With r²SCAN, we obtain for KVTeO<sub>6</sub> in #143 a cell volume per atom of 15 Å^3/atom.

Calculations on the (001) facet of hafnium nitride iodide in #129 with r²SCAN+D4 yield a valence band maximum below the vacuum level of 6.0 eV.

Calculations on the (100) facet of half-Heusler TbNiSb with RPBE yield a ΔE_C (RPBE) of 3.60 eV.

With RPBE, we obtain for Pt<sub>3</sub>Ru-covered Rh(111) at P = 100 Pa and T = 250 °C a minimum energy change for swapping with a second-layer atom of -0.40 eV and an E<sub>a</sub>(OH + H) of 0.37 eV.

With DD-RSH-CAM with spin-orbit coupling, we obtain for HgZnSeS in #156 a calculated DD-RSH-CAM minimum direct gap minus fundamental gap of 0.00 eV.

Calculations on SrBrCl in #62 with r²SCAN+rVV10 yield a ΔE<sub>f</sub> of -2.7 eV per atom.

With r²SCAN+rVV10, we obtain for PbPt<sub>2</sub>O<sub>6</sub> in #162 a density ρ of 10.18 g/cc and an atomisation energy per atom of 4.33 eV per atom.

With GGA-PBEsol, we obtain for YNi2P2 in P4/nmm a net magnetization of 0.0 μ_B/atom.

With GGA-PBE, we obtain for CaAu<sub>2</sub> in #74 a calculated bandgap of 0.0 eV.

With r²SCAN, we obtain for CdI2-type magnesium bromide an ion-clamped dielectric constant (r²SCAN) of 3.22.

Calculations on Ca<sub>2</sub>P<sub>2</sub>S<sub>6</sub> in #14 with r²SCAN+rVV10 yield a net magnetization of 0.0 μ_B/atom.

With r²SCAN+rVV10, we obtain for CeZr2O6 in Pmmn a density ρ of 6.52 g/cc, a signed distance to the hull of all other phases (positive above) of 58 meV per atom and an atomisation energy per atom of 7.44 eV per atom.

With B3LYP-D3(BJ) energies with OrbMol vibrations in transition-state theory and a hole-coating simulation, we obtain for N,N,N′,N′,1,1-hexamethylsilanediamine at 280 °C a log₁₀ of the coated fraction of the slower-reacting surface of -8.30.

Calculations on ThCO in #12 with HSE yield a calculated bandgap of 0.0 eV.

Calculations on lithium zirconium nitride in #164 with r²SCAN yield a cell volume per atom of 10 Å^3/atom.

Calculations on PbCdTeO<sub>6</sub> in #163 with r²SCAN+rVV10 yield a ΔE<sub>f</sub> of -1.2 eV per atom.

With optB86b-vdW, we obtain for La<sub>2</sub>RuI<sub>2</sub> in #166 a cell volume per atom of 34 Å^3/atom.

With GGA-PBE, we obtain for the (110) surface of LaMg3 in Fm-3m a γ<sub>surf</sub> of 0.8 J/m^2.

With r²SCAN+rVV10, against HSE06's band edges, we obtain for Na<sub>Ca</sub> in TlCaI<sub>3</sub> in #62 a donor ionization energy ΔE<sub>D</sub> from the conduction band edge of 3.61 eV, an acceptor ionization energy ΔE<sub>A</sub> from the valence band edge of 0.59 eV and a min(E<sub>T</sub> − E<sub>V</sub>, E<sub>C</sub> − E<sub>T</sub>) for the deepest defect level of 0.59 eV.

With VASP (PBE, half hole), we obtain for the Si–S–Si(NH) dimer terminated by H (left) and OCH<sub>3</sub> (right) at −1% strain an O 1s CLS of 0.09 eV and a shift in 2p binding energy of the Si atom on the left of 0.83 eV.

With DD-RSH-CAM with spin-orbit coupling, we obtain for LuOAt in #129 a calculated bandgap of 3.1 eV.

Calculations on PdCuZn<sub>2</sub> in #123 with r²SCAN yield a cell volume per atom of 13 Å^3/atom.

With r²SCAN, we obtain for Ti<sub>2</sub>WC<sub>3</sub> in #12 (species: O2) an energy release (−ΔE) on reactive uptake of O<sub>2</sub> of 8.03 eV per molecule and a relative mass taken up as O<sub>2</sub> in the first step of 1.7 %.

Experiment gives PbO2 (P42/mnm) a cohesive energy of 970.7 kJ/mol, or 3.354 eV per atom (298 K). Experiment gives PbO2 (tetragonal, P42/mnm) a density of 9375 kg/m³, or 9.375 g/cm³ (293 K). With r²SCAN+rVV10, we obtain for lead dioxide in #164 a density ρ of 9.25 g/cc, a signed distance to the hull of all other phases (positive above) of 157 meV per atom and an atomisation energy per atom of 3.81 eV per atom.

Calculations on CaPd5 in Cmmm with r²SCAN yield a ΔE<sub>f</sub> of -0.3 eV per atom.

Calculations on a neutral B vacancy in LiAl3B2O8 in Pmc21 (B-rich) with r²SCAN yield a formation energy of 9.6 eV.

Experimentally, Y2Ge2O7 (P41212) has a volume of 13.02 Å³/atom (diffraction). With LDA, we obtain for pyrochlore Y2Ge2O7 in Fd-3m a cell volume per atom of 11 Å^3/atom.

Calculations on Tl5TeI3 in P1 with HSE yield a calculated smallest direct band-gap energy E<sub>g</sub>,dir of 1.94 eV.

With r²SCAN, we obtain for ZrAsP in #129 a density ρ of 6.10 g/cc, a signed distance to the hull of all other phases (positive above) of 42 meV per atom, an atomisation energy per atom of 4.98 eV per atom and a D(E<sub>F</sub>) of 0.35 per eV per atom.

With r²SCAN, we obtain for NpCu<sub>2</sub>As<sub>2</sub> in #164 a ΔE<sub>f</sub> of -0.6 eV per atom.

Calculations on lithium hexafluoroantimonate in #148 with r²SCAN, with faces that PET-OMat relaxed and DFT didn't yield an energy of formation for a particle size of 5 nm, from surface slabs optimised solely by an ML potential of -2.729 eV per atom.

With r²SCAN+rVV10, we obtain for the (331) facet of Sc<sub>2</sub>OsZn in #225 a γ<sub>surf</sub> of 2.0 J/m^2.